At the r²SCAN level, Li3VO4 (space group I-42m) (temperature: 900, carriers: electrons, doping: 19) shows an ε∞ used in AMSET of 3.1, a static relative permittivity supplied to AMSET of 6.5, an effective polar phonon energy of 88 meV and a P-wave modulus M as provided to AMSET of 123 GPa.
According to HSE, NaTaSi₂O₇·3H₂O (space group P1, triclinic) has a theoretical band gap Eg of 6.0 eV.
At the GGA-PBEsol level, NaCa₂Cu₆Ge₆ (space group I4/mmm, tetragonal) shows a cell volume per atom of 17 Å³/atom.
At the r²SCAN level, MgInP8 (space group P-1) shows a formation enthalpy of -0.2 eV per atom.
According to r²SCAN, Ba₂Mn₂OSe₂F₂ (space group I4/mmm, tetragonal) has a largest local moment of 4.02 μB, a Js of 0.00 T and an energy advantage of parallel spin alignment over the best alternative arrangement of -118 meV per magnetic atom.
According to r²SCAN, Au2Sn (space group Pnma) has a formation enthalpy of -0.1 eV per atom.
At the r²SCAN level, Ca₃(BO₃)As (space group R3̄c, rhombohedral) shows a formation enthalpy of -2.5 eV per atom.
At the r²SCAN+rVV10 level, SrSb₃ (space group Pm3̄m, cubic) (wavelength: 513, thickness: 10) shows a minimum principal-axis plasma energy ħω_p,min of 7.15 eV, a reflectance at 513 nm of 78 %, a quasi-static Q_LSPR (−ε1/ε2) at 513 nm of 1.59, a L* of 91, an a* value of 0.00 and a yellowness (b*) of 6.
When CsBF4 (Pnma) is measured, the volume is 18.12 Å³/atom (diffraction). At the LDA level, CsBF4 (space group F-43m) shows a cell volume per atom of 17 Å³/atom.
At the r²SCAN+rVV10 level, CaAuCl₃ (space group P2/m, monoclinic) shows a magnetic moment per atom of 0.0 μB/atom.
At the GGA-PBEsol level, YbBi₂ (space group Cmcm, orthorhombic) shows a ratio of the resistivity along the least conductive direction to that along the most conductive of 3.85, a smallest principal value of the phonon-limited resistivity tensor at room temperature of 15.09 uOhm cm and a resistivity of a square wire of width 8 nm at room temperature of 29.5 uOhm cm.
In the lab, ZrCl2 (R3m) shows a volume of 21.33 Å³/atom (diffraction). At the HSE06+D3 level, ZrCl₂ (space group P6₃/mmc, hexagonal) shows a cell volume per atom of 20 Å³/atom.
At the r²SCAN+rVV10 level, Li₂MoO₃(TeO₃) (space group R3, rhombohedral) shows a formation enthalpy of -1.9 eV per atom.
According to r²SCAN+rVV10, TcN (space group F-43m) has a cell volume per atom of 12 Å³/atom.
According to optB86b-vdW, K₃AgBr₄ (space group Pm3̄m, cubic) has a magnetic moment per atom of 0.0 μB/atom.
According to DD-r²SCANH with spin-orbit coupling, LiLuMgN₂ (space group P3m1, trigonal) has a theoretical band gap Eg of 2.5 eV.
According to r²SCAN+rVV10, TlScTe₂ (space group R3̄m, rhombohedral) has a formation enthalpy of -1.1 eV per atom.
In the lab, Cs2S (Pnma) shows a volume of 39.93 Å³/atom (diffraction). According to r²SCAN+rVV10, Cs₂S (space group Fm3̄m, cubic) has a cell volume per atom of 44 Å³/atom.
At the a learned potential, on a structure that the potential relaxed and DFT didn't level, CuAl₂Sn₂P₅ (space group Imm2, orthorhombic) shows a MLIP-relaxed volume (no DFT relaxation) of 21.45 Å³/atom, a MLIP formation energy (MLIP-relaxed structure, no DFT relaxation) of -0.343 eV per atom and a MLP-predicted formation energy with respect to competing phases for a structure relaxed by the MLP only, without DFT of 26 meV atom⁻¹.
At the r²SCAN+rVV10 level, ScHfTe₄I (space group Pmm2, orthorhombic) shows a cell volume per atom of 34 Å³/atom.
At the r²SCAN+rVV10 level, CsTi₂Sb₂H (space group P4/mmm, tetragonal) shows a magnetic moment per atom of 0.0 μB/atom.
According to HSE, SrZnGaP₂ (space group R3̄m, rhombohedral) has a theoretical band gap Eg of 1.0 eV.
At the HSE level, Ca₂SnS₃ (space group P2₁/c, monoclinic) shows a formation enthalpy of -1.7 eV per atom.
According to PBE with spin-orbit coupling, by independent particles and with the shift to HSE06's gap, where absorption reaches 1 per μm, YBi2O4Cl (space group P4/mmm) (gap: HSE06, wavelength: 589, thickness: 500) (remark: by direct transitions alone, 0.49 eV above the indirect gap) has an E(α = 1 μm⁻¹) with SOC of 2.73 eV.
According to r²SCAN, NaSbN₂ (space group R3̄m, rhombohedral) has a theoretical density of 5.75 g cm⁻³, a formation energy ΔEcp relative to the most competing phases of 247 meV atom⁻¹ and a cohesive energy of 3.29 eV per atom.
According to r²SCAN+rVV10, CrTeI (space group I41md) has a hole effective mass in the heaviest direction of 1.20 m_e, a separation ΔE between the top valence band and the next lower band at the hole band edge of 0.00 eV, a minimum energy separation to the next conduction band for states near the CBM of 0.00 eV and a smallest energy separation to the next band among states near the valence band maximum of 0.00 eV.
According to HSE, Li3BaCd2P3 (space group P63/mmc) has a theoretical lowest direct bandgap of 1.37 eV.
At the r²SCAN level, KAuSe (space group Pmma, orthorhombic) shows an ε∞ of 4.67.
At the GLLB-SC level, cotunnite-type SnCl₂ shows a theoretical GLLB-SC direct–fundamental gap difference of 0.01 eV.
According to r²SCAN, BaTb2NiO5 (space group Immm) (remark: 4f moments left out) has a magnetic moment per atom of 0.0 μB/atom.
According to HSE, Rb₂ZrO₃ (space group Cmc2₁, orthorhombic) has a theoretical lowest direct bandgap of 4.62 eV.
According to HSE, BaSi(BO₃)₂ (space group R3̄, rhombohedral) has a theoretical band gap Eg of 6.7 eV.